{"formula": "Mn2Co", "sg": "No. 74", "xc": "r2SCAN", "theoretical VBM–CBM gap [eV]": 0.00}
{"formula": "Sr12Lu23SbO48", "sg": "No. 8", "xc": "TASK", "theoretical VBM–CBM gap [eV]": 3.34}
{"formula": "ordered ZnSe0.875S0.125", "sg": "No. 216", "xc": "r2SCAN+rVV10", "theoretical VBM–CBM gap [eV]": 1.92}
{"formula": "Ag8Cu8Zn7ZrSn8Se32", "sg": "No. 82", "xc": "r2SCAN+rVV10", "theoretical VBM–CBM gap [eV]": 0.00}
{"formula": "Zr3NbC4", "sg": "No. 166", "xc": "r2SCAN", "theoretical VBM–CBM gap [eV]": 0.00}
{"formula": "Cd2SnGeP4", "sg": "I-4", "xc": "HSE06", "theoretical VBM–CBM gap [eV]": 1.40}
{"formula": "HfGeTe4", "sg": "No. 36", "xc": "HSE06", "theoretical VBM–CBM gap [eV]": 0.78, "experiment": "optical gap = 0.6 eV (assuming an indirect gap, at room temperature, from a Tauc plot of absorption)"}
{"formula": "MgAl2Se4", "sg": "No. 166", "xc": "HSE06+D3", "theoretical VBM–CBM gap [eV]": 2.26}
{"formula": "chalcostibite CuSbS2", "sg": "Pnma", "xc": "HSE06", "theoretical VBM–CBM gap [eV]": 1.60, "experiment": "optical gap = 1.5 eV (surface oxidised to antimony oxide, optical measurements)"}
{"formula": "pyrite-type ZnSe2", "sg": "Pa-3", "xc": "r2SCAN+rVV10", "theoretical VBM–CBM gap [eV]": 1.11}
{"formula": "Bi4HgSe7", "sg": "C2/m", "xc": "HSE06", "theoretical VBM–CBM gap [eV]": 1.05}
{"formula": "Zr9SnO20", "sg": "C2/m", "xc": "HSE06", "theoretical VBM–CBM gap [eV]": 4.88}
{"formula": "GeTeS", "sg": "No. 14", "xc": "DD-r2SCANH with spin-orbit coupling", "theoretical VBM–CBM gap [eV]": 1.59}
{"formula": "AgAlSeS", "sg": "No. 9", "case": "start: r²SCAN", "xc": "GW (G₀W₀@r2SCAN)", "theoretical VBM–CBM gap [eV]": 2.99}
{"formula": "ordered Mg0.2Zn0.8Se", "sg": "No. 156", "xc": "HSE06", "theoretical VBM–CBM gap [eV]": 2.52}
{"formula": "K2ZnGeTe4", "sg": "No. 121", "xc": "HSE06", "theoretical VBM–CBM gap [eV]": 1.12}